Q: What does optB88-vdW give for an atomically thin sheet of PtMoS<sub>3</sub>Se (Pm) (N = 2 layers)?
A: The largest spin moment on one atom is 0.001 μB.

Task: estimate the PBE0 result for a neutral Cl antisite on the P site (Cl<sub>P</sub>) in Cs<sub>4</sub>PCl (Pmc2<sub>1</sub>) (24-atom supercell).
Answer: net spin moment of the cell 0.000 μB and largest spin moment on one atom 0.000 μB

Q: What does PBEsol give for TiTaSi4 (P21/m)?
A: The density of states within about 0.4 eV of the Fermi level is 0.405 states/eV per atom.

Q: What does LDA give for a Sb substitutional on Zn (Sb<sub>Zn</sub>) (site 1 of 4) in Zn<sub>4</sub>CdSSe<sub>4</sub> (Cm) (substitution level 1/12)?
A: The net spin moment of the cell is 0.999 μB and the largest spin moment on one atom is 0.457 μB.

Q: What does PBE give for Cu3Au-type Ni<sub>3</sub>Mn (111) (8.2 Å thick)?
A: The density of states within about 0.2 eV of the Fermi level is 1.064 states/eV per atom, the spin polarisation near the Fermi level is -28.42 % and the largest spin moment on one atom is 3.645 μB.

Task: estimate the HSE06@PBE result for a neutral Si-on-C antisite in CSi5N8 (I-4) (56-atom cell).
Answer: computed widest gap near the Fermi level 4.020 eV and computed gap between filled and empty levels 4.020 eV

Q: What does r2SCAN give for As substituting for O in a sheet of SnO (25% As) (remark: doubtful)?
A: The work function is 3.77 eV.

Q: What does r2SCAN give for rhombohedral perovskite CsGeCl<sub>3</sub> (11-20) (3.9 Å thick)?
A: The surface energy is 0.12 J/m².

Q: What does PBE give for TiGe2O6 (C2)?
A: The computed smallest direct gap is 4.067 eV.

Q: What does PBE give for Al substituting for Si in stishovite (SiO2) (P42/mnm) (1 in 8)?
A: The computed widest gap near the Fermi level is 5.385 eV and the computed gap between filled and empty levels is 0.000 eV.
In the lab, undoped SiO2 (P42/mnm) shows an optical gap of 8.75 eV (single crystal, 290 K, optical absorption threshold).

Task: estimate the PBEsol result for a neutral Zn vacancy (site 2 of 4) in MgZn2O3 (P3m1) (36-atom cell, from the pure elements).
Answer: defect formation energy 6.24 eV

Q: What does SCAN give for an atomically thin sheet of PbSn<sub>2</sub>GeSe<sub>4</sub> (remark: doubtful)?
A: The electron affinity is 3.20 eV.